Computed values

polar orthorhombic hafnium oxide [No. 29], (100) slab, 7.8 Å thin film / PBE / electron affinity 3.30 eV; vs experiment: HfO2 (phase not stated): electron affinity 2.5 eV
C14 HfAl2 [P63/mmc] / PBE / lattice constant a 5.251 Å / lattice constant c 8.719 Å / density 7.417 g/cm³ / mean distance to the nearest neighbour 2.755 Å / shortest distance between two atoms 2.563 Å; vs experiment: a = 5.25, c = 8.68 Å, density 7.532 g/cm³ (X-ray)